Ba2 Ge1 S8 Si1 Sr2 (Pm, monoclinic) | ωB97X | calculated band-gap energy: 8.5 eV
Cd1 P2 Pb1 (P4̄m2, tetragonal) | SevenNet-l3i5 (machine-learned potential) | shear modulus (VRH average): 20.45 GPa | isotropic Young's modulus in the Voigt–Reuss–Hill (VRH) scheme: 53.91 GPa | C11: 84.00 GPa | C12: 25.71 GPa | C13: 39.37 GPa | C33: 67.11 GPa
Ge3 Ni1 Pt5 (Amm2, orthorhombic) | MS-PBEl (remark: doubtful: it includes the strain energy of another functional's geometry) | heat of formation: -0.4 eV atom⁻¹
C6 F1 I2 N3 O6 (C2, monoclinic) | rVV10 | cell volume per atom: 16 A^3/atom
Ge1 S2 (Fd3̄m, cubic) | r²SCAN | heat of formation: -0.3 eV atom⁻¹; vs measured: Ge1 S2 (phase not stated): formation enthalpy -125.4 kJ/mol (298 K)
Pb1 S3 Ti1 (Pm3̄m, cubic) | r²SCAN | cell volume per atom: 22 A^3/atom
As1 In8 P1 S4 (Amm2, orthorhombic) | MACE-MPA-0 (machine-learned potential) | lowest zone-centre optic mode frequency (negative when imaginary): -60.21 cm^-1
Al1 Au1 Mn1 Ni1 (Pmmm, orthorhombic) | PBEsol (remark: not the ground state) | average DOS within approximately ±0.2 eV of the Fermi level: 0.815 states/eV per atom | ⟨vF⟩: 2.223 10⁵ m/s | spin polarization ratio near the Fermi energy: -69.27 % | largest atomic spin magnetic moment: 3.056 μB | magnetocrystalline anisotropy per atom (positive favours an easy axis over an easy plane): -0.149 meV atom⁻¹ | MAE per unit volume (positive for easy-axis anisotropy): -1.791 MJ/m³
TiAl2Pt (P4/mmm) | PET-OMat-S (machine-learned potential) | shear modulus (VRH average): 62.30 GPa | isotropic Young's modulus in the Voigt–Reuss–Hill (VRH) scheme: 162.8 GPa | C11: 204.0 GPa | C12: 124.7 GPa | C13: 104.4 GPa | C33: 193.2 GPa
N2 Nb1 Ta1 (Imm2, orthorhombic) | vdW-DF2 | mh* (harmonic average over directions): 0.182 m0
As1 Ga6 P2 Sb3 (P3m1, trigonal), (0001) in-plane biaxial strain of +1% | PET-MAD-S 1.6 (machine-learned potential) | cell volume per atom: 25 A^3/atom
Al1 As1 O4 (C222₁, orthorhombic) | SevenNet-l3i5+D3(BJ) (machine-learned potential) | cell volume per atom: 15 A^3/atom; vs measured: Al1 As1 O4 (P3121): volume 13.61 Å³/atom (173 K, diffraction)
As1 In1 Mn1 Se1 (R3m, rhombohedral) | PBEsol (remark: not the ground state) | lowest zone-centre optic mode frequency (negative when imaginary): 40.99 cm^-1
Ba1 C2 (C2/m, monoclinic) | DD-PBE0 | calculated minimum direct band gap: 4.424 eV
Ir3 Si1 (I4/mcm, tetragonal), (001)-plane biaxial strain: +4.5%, cell clamped out of plane | r²SCAN+rVV10 | average DOS within approximately ±0.2 eV of the Fermi level: 0.727 states/eV per atom
zinc-blende AlAs (F-43m), -3% biaxial strain in the (001) plane | PET-OMat-S (machine-learned potential) | strain energy Es: 15.16 meV atom⁻¹ | average in-plane normal stress (+ tensile, − compressive): -3.533 GPa